{"compound": "NiAsTe", "space_group": "Immm", "method": "PBEsol", "a-axis length [angstrom]": 3.615, "b [angstrom]": 5.644, "c lattice constant [angstrom]": 10.64, "crystallographic density D_x [g/cm^3]": 7.989, "average nearest-neighbor distance ⟨d_NN⟩ [angstrom]": 2.564}
{"compound": "WSnS2Se2", "space_group": "P3m1", "method": "rev-vdW-DF2", "a-axis length [angstrom]": 3.549, "c lattice constant [angstrom]": 12.08, "crystallographic density D_x [g/cm^3]": 6.607, "average nearest-neighbor distance ⟨d_NN⟩ [angstrom]": 2.552}
{"compound": "marcasite-type RuP2", "system": "at 4 gigapascals", "method": "PBEsol", "a-axis length [angstrom]": 5.088, "b [angstrom]": 5.848, "c lattice constant [angstrom]": 2.840, "crystallographic density D_x [g/cm^3]": 6.408, "average nearest-neighbor distance ⟨d_NN⟩ [angstrom]": 2.260, "d_min(Ru–first shell) [angstrom]": 2.324, "expt.": "RuP2 (Pnnm): a = 5.117, b = 5.891, c = 2.871 Å (diffraction, on the paper's own axes); RuP2 (loellingite, Pnnm) at ambient pressure: density 6.26 g/cm³ (298 K)"}
{"compound": "Na2CoNiO4", "space_group": "P-3m1", "system": "-1.6% biaxial strain in the (0001) plane", "method": "PBEsol", "a-axis length [angstrom]": 2.868, "c lattice constant [angstrom]": 10.50, "crystallographic density D_x [g/cm^3]": 5.056, "average nearest-neighbor distance ⟨d_NN⟩ [angstrom]": 2.029, "d_min(O–first shell) [angstrom]": 1.918, "maximum first-shell bond length around oxygen [angstrom]": 1.944}
{"compound": "Cd6SSe5", "space_group": "P3m1", "method": "PBE", "a-axis length [angstrom]": 4.356, "c lattice constant [angstrom]": 21.33, "crystallographic density D_x [g/cm^3]": 5.220, "average nearest-neighbor distance ⟨d_NN⟩ [angstrom]": 2.654, "d_min(Se–first shell) [angstrom]": 2.675, "maximum first-shell bond length around selenium [angstrom]": 2.692}
{"compound": "WMoS2Se2", "space_group": "P-6m2", "system": "+0.75% uniaxial strain parallel to [1-100]", "method": "PBE+D3(BJ)", "a-axis length [angstrom]": 3.228, "c lattice constant [angstrom]": 12.45, "crystallographic density D_x [g/cm^3]": 7.455, "average nearest-neighbor distance ⟨d_NN⟩ [angstrom]": 2.467, "d_min(Mo–first shell) [angstrom]": 2.514, "maximum first-shell bond length around molybdenum [angstrom]": 2.519}
{"compound": "KYHf2S6", "space_group": "Amm2", "method": "PBEsol", "a-axis length [angstrom]": 9.813, "b [angstrom]": 6.856, "c lattice constant [angstrom]": 7.150, "crystallographic density D_x [g/cm^3]": 4.677, "average nearest-neighbor distance ⟨d_NN⟩ [angstrom]": 2.569}
{"compound": "Cd2SSe", "space_group": "Cm", "method": "r²SCAN", "a-axis length [angstrom]": 15.71, "b [angstrom]": 4.254, "c lattice constant [angstrom]": 10.12, "crystallographic density D_x [g/cm^3]": 5.133, "average nearest-neighbor distance ⟨d_NN⟩ [angstrom]": 2.577}
{"compound": "HfVO4", "space_group": "Pc", "system": "-0.75% (010) biaxial strain", "method": "PBEsol", "a-axis length [angstrom]": 4.857, "b [angstrom]": 4.898, "c lattice constant [angstrom]": 5.259, "crystallographic density D_x [g/cm^3]": 7.841, "average nearest-neighbor distance ⟨d_NN⟩ [angstrom]": 1.890, "d_min(Hf–first shell) [angstrom]": 2.037}
{"compound": "AuSn8Sb", "space_group": "C222", "system": "+4.5% (100) biaxial strain", "method": "PBE", "a-axis length [angstrom]": 6.341, "b [angstrom]": 13.14, "c lattice constant [angstrom]": 7.084, "crystallographic density D_x [g/cm^3]": 7.136, "average nearest-neighbor distance ⟨d_NN⟩ [angstrom]": 2.996, "d_min(Sn–first shell) [angstrom]": 2.937}
{"compound": "Ni2HfTiO6", "space_group": "R3", "system": "-0.8% biaxial strain in the (0001) plane", "method": "r²SCAN", "a-axis length [angstrom]": 5.120, "c lattice constant [angstrom]": 13.86, "crystallographic density D_x [g/cm^3]": 6.959, "average nearest-neighbor distance ⟨d_NN⟩ [angstrom]": 1.959, "d_min(Ni–first shell) [angstrom]": 2.018, "maximum first-shell bond length around nickel [angstrom]": 2.128}
{"compound": "Ca2TaSnO6", "space_group": "P4/mmm", "system": "at 5 gigapascals", "method": "LDA", "a-axis length [angstrom]": 5.588, "c lattice constant [angstrom]": 3.941, "crystallographic density D_x [g/cm^3]": 6.420, "average nearest-neighbor distance ⟨d_NN⟩ [angstrom]": 2.134, "d_min(Ta–first shell) [angstrom]": 1.970, "maximum first-shell bond length around tantalum [angstrom]": 1.970}
{"compound": "LiTi3S6", "space_group": "P-3m1", "system": "+2% (0001) biaxial strain", "method": "PBE+D3(BJ)", "a-axis length [angstrom]": 3.433, "c lattice constant [angstrom]": 17.02, "crystallographic density D_x [g/cm^3]": 3.278, "average nearest-neighbor distance ⟨d_NN⟩ [angstrom]": 2.440, "d_min(Li–first shell) [angstrom]": 2.518, "maximum first-shell bond length around lithium [angstrom]": 2.518}
{"compound": "arsenopyrite FeAsS", "method": "PBEsol", "a-axis length [angstrom]": 5.661, "b [angstrom]": 5.593, "c lattice constant [angstrom]": 5.684, "crystallographic density D_x [g/cm^3]": 6.492, "average nearest-neighbor distance ⟨d_NN⟩ [angstrom]": 2.224, "β (conventional cell) [deg]": 112.2, "expt.": "a = 5.761, b = 5.684, c = 5.767 Å (single crystal, 298 K, single-crystal X-ray diffraction, on the paper's own axes), density 6.07 g/cm³ (arsenopyrite, natural mineral)"}
{"compound": "HfZr2NbO8", "space_group": "Pmm2", "method": "PBEsol", "a-axis length [angstrom]": 3.564, "b [angstrom]": 3.564, "c lattice constant [angstrom]": 10.21, "crystallographic density D_x [g/cm^3]": 7.446, "average nearest-neighbor distance ⟨d_NN⟩ [angstrom]": 2.062}
{"compound": "Ti6AlSiC4", "space_group": "P-6m2", "system": "-2.25% biaxial strain in the (0001) plane", "method": "PBEsol", "a-axis length [angstrom]": 2.980, "c lattice constant [angstrom]": 18.25, "crystallographic density D_x [g/cm^3]": 4.618, "average nearest-neighbor distance ⟨d_NN⟩ [angstrom]": 2.183, "d_min(Al–first shell) [angstrom]": 2.860, "maximum first-shell bond length around aluminum [angstrom]": 2.980, "expt.": "unstrained Ti3Si0.5Al0.5C2 (alloy, P63/mmc): density 4.35 g/cm³ (polycrystal, 298 K)"}
{"compound": "TaNbO5", "space_group": "C2/m", "method": "r²SCAN", "a-axis length [angstrom]": 7.681, "b [angstrom]": 7.720, "c lattice constant [angstrom]": 6.823, "crystallographic density D_x [g/cm^3]": 6.064, "average nearest-neighbor distance ⟨d_NN⟩ [angstrom]": 1.928, "β (conventional cell) [deg]": 106.7}
{"compound": "hexagonal close-packed Ti", "system": "+0.5% (0001) biaxial strain", "method": "PBE", "a-axis length [angstrom]": 2.948, "c lattice constant [angstrom]": 4.621, "crystallographic density D_x [g/cm^3]": 4.569, "average nearest-neighbor distance ⟨d_NN⟩ [angstrom]": 2.870, "d_min(Ti–first shell) [angstrom]": 2.870, "maximum first-shell bond length around titanium [angstrom]": 2.948, "expt.": "unstrained Ti (hcp, P63/mmc): a = 2.95, c = 4.68 Å (298 K); unstrained Ti (hexagonal, P63/mmc): density 4.507 g/cm³ (298 K)"}
{"compound": "VAg3", "space_group": "Pm-3m", "method": "PBE", "a-axis length [angstrom]": 4.134, "crystallographic density D_x [g/cm^3]": 8.801, "average nearest-neighbor distance ⟨d_NN⟩ [angstrom]": 2.923, "d_min(Ag–first shell) [angstrom]": 2.923, "maximum first-shell bond length around silver [angstrom]": 2.923}
{"compound": "tetragonal PbVO3", "method": "r²SCAN", "a-axis length [angstrom]": 3.791, "c lattice constant [angstrom]": 4.732, "crystallographic density D_x [g/cm^3]": 7.476, "average nearest-neighbor distance ⟨d_NN⟩ [angstrom]": 1.937, "d_min(O–first shell) [angstrom]": 1.659, "maximum first-shell bond length around oxygen [angstrom]": 1.982, "expt.": "a = 3.8, c = 4.67 Å (293 K, diffraction)"}
{"compound": "Zr9V4Ni", "space_group": "P63/mmc", "method": "PBE", "a-axis length [angstrom]": 8.846, "c lattice constant [angstrom]": 8.075}
{"compound": "InCrBr3", "space_group": "P21/c", "method": "PBEsol", "a-axis length [angstrom]": 4.066, "b [angstrom]": 14.53, "c lattice constant [angstrom]": 9.256, "crystallographic density D_x [g/cm^3]": 4.952, "average nearest-neighbor distance ⟨d_NN⟩ [angstrom]": 2.626, "β (conventional cell) [deg]": 94.16}
{"compound": "Nb3MoCo8", "space_group": "P-4m2", "system": "at 12 gigapascals", "method": "PBE", "a-axis length [angstrom]": 4.667, "c lattice constant [angstrom]": 6.600, "crystallographic density D_x [g/cm^3]": 9.774, "average nearest-neighbor distance ⟨d_NN⟩ [angstrom]": 2.448, "d_min(Nb–first shell) [angstrom]": 2.675, "maximum first-shell bond length around niobium [angstrom]": 2.895}
{"compound": "YGaAl2O6", "space_group": "R32", "system": "+2% (0001) biaxial strain", "method": "PBE", "a-axis length [angstrom]": 5.270, "c lattice constant [angstrom]": 27.18, "crystallographic density D_x [g/cm^3]": 4.703, "average nearest-neighbor distance ⟨d_NN⟩ [angstrom]": 1.972, "d_min(O–first shell) [angstrom]": 1.910, "maximum first-shell bond length around oxygen [angstrom]": 2.434}
{"compound": "Y2InN3", "space_group": "Immm", "method": "PBE", "a-axis length [angstrom]": 3.441, "b [angstrom]": 4.883, "c lattice constant [angstrom]": 10.16, "crystallographic density D_x [g/cm^3]": 6.509, "average nearest-neighbor distance ⟨d_NN⟩ [angstrom]": 2.411}
{"compound": "SiSn", "space_group": "R3m", "system": "-1% biaxial strain in the (0001) plane", "method": "PBEsol", "a-axis length [angstrom]": 4.196, "c lattice constant [angstrom]": 73.04, "crystallographic density D_x [g/cm^3]": 4.597, "average nearest-neighbor distance ⟨d_NN⟩ [angstrom]": 2.578, "d_min(Sn–first shell) [angstrom]": 2.578, "maximum first-shell bond length around tin [angstrom]": 2.607}
{"compound": "Li2CdSnS4", "space_group": "Pmn21", "system": "+3.6% biaxial strain in the (001) plane", "method": "PBEsol", "a-axis length [angstrom]": 8.227, "b [angstrom]": 7.184, "c lattice constant [angstrom]": 6.316, "crystallographic density D_x [g/cm^3]": 3.320, "average nearest-neighbor distance ⟨d_NN⟩ [angstrom]": 2.437, "d_min(Li–first shell) [angstrom]": 2.440, "expt.": "Li2CdSnS4 (Pmn21): a = 7.955, b = 6.968, c = 6.489 Å (single crystal, 295 K, single-crystal X-ray diffraction, on the paper's own axes)"}
{"compound": "KH2N", "space_group": "I-4", "system": "at 2 GPa", "method": "r²SCAN", "a-axis length [angstrom]": 6.550, "c lattice constant [angstrom]": 12.00, "crystallographic density D_x [g/cm^3]": 1.423, "average nearest-neighbor distance ⟨d_NN⟩ [angstrom]": 1.449, "mean first-shell distance ⟨R⟩ for the K site [angstrom]": 2.900, "expt.": "KH2N (P21/m) at ambient pressure: density 1.64 g/cm³ (298 K)"}
{"compound": "CuPt-ordered Ga2PAs", "system": "-1.5% (11-20) biaxial strain", "method": "PBEsol", "a-axis length [angstrom]": 3.887, "c lattice constant [angstrom]": 18.93, "crystallographic density D_x [g/cm^3]": 4.875, "average nearest-neighbor distance ⟨d_NN⟩ [angstrom]": 2.356, "d_min(As–first shell) [angstrom]": 2.397, "maximum first-shell bond length around arsenic [angstrom]": 2.421}
{"compound": "TiVO4", "space_group": "I-4m2", "system": "-0.5% uniaxial strain along [001]", "method": "PBE", "a-axis length [angstrom]": 3.775, "c lattice constant [angstrom]": 9.515, "crystallographic density D_x [g/cm^3]": 3.987, "average nearest-neighbor distance ⟨d_NN⟩ [angstrom]": 1.929, "d_min(V–first shell) [angstrom]": 1.922, "maximum first-shell bond length around vanadium [angstrom]": 1.948}
{"compound": "MnAuAl4", "space_group": "I422", "system": "+1.5% uniaxial strain parallel to [001]", "method": "PBE", "a-axis length [angstrom]": 6.140, "c lattice constant [angstrom]": 5.242, "crystallographic density D_x [g/cm^3]": 6.047, "average nearest-neighbor distance ⟨d_NN⟩ [angstrom]": 2.632, "d_min(Mn–first shell) [angstrom]": 2.621, "maximum first-shell bond length around manganese [angstrom]": 2.638}
{"compound": "Gd2IrPdSi2", "space_group": "Pmc21", "method": "PBE+U", "a-axis length [angstrom]": 4.339, "b [angstrom]": 7.456, "c lattice constant [angstrom]": 7.076}